Calculated properties

- tetragonal Pr2CuO4 (I4/mmm): CHGNet 0.3.0 (machine-learned potential) cell volume per atom 14.3 Å³ per atom [observed: volume = 13.69 Å³/atom (diffraction)]
- monoclinic CoNiGeSi (P2_1/m), (010) plane strained biaxially by +1%: revPBE cell volume per atom 13.0 Å³ per atom
- MoRu2Al (Fm-3m): PW91 cell volume per atom 14.4 Å³ per atom
- orthorhombic Zr3GeO8 (Cmmm): MACE-MPA-0 (machine-learned potential) cell volume per atom 12.4 Å³ per atom [observed: Zr3GeO8 (I-42m): volume = 10.91 Å³/atom (diffraction)]
- TiSnSe4 (P3m1): LDA cell volume per atom 23.0 Å³ per atom
- 3R-CuRhO2, under uniaxial strain of +1.6% in the [1-100] direction: PET-OMAD-S (machine-learned potential) cell volume per atom 11.6 Å³ per atom [observed: unstrained CuRhO2 (R-3m): volume = 11.71 Å³/atom (diffraction)]
- rhombohedral InNbO2 (R-3m): GGA-PBEsol cell volume per atom 14.1 Å³ per atom
- trigonal Zn6SeS2Te3 (P31m): Stillinger-Weber (force field) cell volume per atom 24.7 Å³ per atom
- high quartz (SiO2): PBE+D3 cell volume per atom 13.8 Å³ per atom [observed: volume = 13.23 Å³/atom (diffraction)]
- trigonal Al3P2As (P3m1), under uniaxial strain of +1% in the [0001] direction: TPSS cell volume per atom 21.6 Å³ per atom
- rhombohedral Li2SbAsO6 (R-3), R-3 ordering, 0% unlike pairs: SevenNet-l3i5 (machine-learned potential) cell volume per atom 10.9 Å³ per atom
- hexagonal TaMoN2 (P6_3/mmc): rSCAN cell volume per atom 10.4 Å³ per atom